Computed values

Compound & Space group & Case & Theory & Formation energy [eV/atom] & experimental value \\
\hline
rubidium iron oxide Rb2Fe2O5 & C2/m & - & r2SCAN+U & -1.48 & - \\
ordered Zr0.5Ti0.5O2 & I41/amd & spin-unpolarized & r2SCAN & -3.45 & ZrTiO4 (alloy, Pbcn): formation enthalpy = -2024 kJ/mol (298.15 K, oxide-melt solution calorimetry) \\
Y2PtTl & P21/m & - & r2SCAN & -0.91 & - \\
GdRu4Si3B & P4/nmm & - & PBE & -0.61 & - \\
lithium zirconium chloride & C2/m & spin-unpolarized & r2SCAN & -2.06 & - \\
chromium tungsten oxide CrWO4 & Cmmm & - & r2SCAN+U & -2.26 & - \\
TaI3Br2 & P-1 & - & r2SCAN+rVV10 & -0.73 & - \\
Fe2Ge2O7 & C2/m & - & r2SCAN & -1.68 & - \\
cesium magnesium bromide Cs2MgBr4 & Pnma & - & r2SCAN+rVV10 & -1.93 & - \\
CsLa2CuSe4 & Cmcm & - & PBE & -1.59 & - \\
potassium hafnium iodide K2HfI6 & Fm-3m & - & r2SCAN+rVV10 & -1.32 & - \\
lithium aluminum disulfide & I-42d & - & PBE0 & -1.44 & - \\
ordered Li2Ba0.5Sr0.5Te2 & P2/m & - & HSEsol & -1.49 & - \\
potassium ferrite & C2/c & - & r2SCAN+U & -1.63 & KFeO2 (Pbca): formation enthalpy = -691 kJ/mol (298 K, thermochemical tables) \\
BaAuBi & P63/mmc & - & r2SCAN+rVV10 & -0.92 & - \\
calcium bismuth oxide Ca4Bi2O7 & P2 & - & r2SCAN & -2.40 & - \\
Nb4SnB4 & Immm & - & PBE & -0.55 & - \\
V3GeH2 & Ama2 & - & r2SCAN & -0.31 & - \\
strontium metatantalate & C2/c & - & r2SCAN+rVV10 & -3.17 & - \\
CuIn5Po8 & P-42m & - & r2SCAN+rVV10 & -0.23 & - \\
cubic Cs2NaSbCl6 & - & - & HSEsol & -1.67 & - \\
V2O5 & P4/nmm & - & r2SCAN & -2.48 & V2O5 (Pmmn): formation enthalpy = -373 kcal/mol (298 K) \\
lead mercury fluoride PbHgF4 & P4/mmm & - & r2SCAN & -2.09 & - \\
W3CoB4 & Pmm2 & - & r2SCAN & -0.32 & - \\
KBaPb6 intermetallic & Fm-3m & - & r2SCAN+rVV10 & -0.29 & - \\
rubidium silver bromide RbAgBr2 & Cmcm & - & r2SCAN+rVV10 & -1.21 & - \\
potassium nickel fluoride K2Ni3F9 & P-3m1 & - & r2SCAN & -2.44 & - \\
potassium nickel telluride KNi2Te3 & R-3m & - & r2SCAN & -0.45 & - \\
Nb9Ru7 & Pm-3m & - & PBE & -0.20 & - \\
sodium gallium hydride NaGaH2 & Pnma & - & r2SCAN & -0.21 & - \\
copper manganese oxide CuMnO3 & Im-3 & - & r2SCAN & -1.16 & - \\
H6Si2O & Cmc21 & - & r2SCAN+D4 & -0.45 & - \\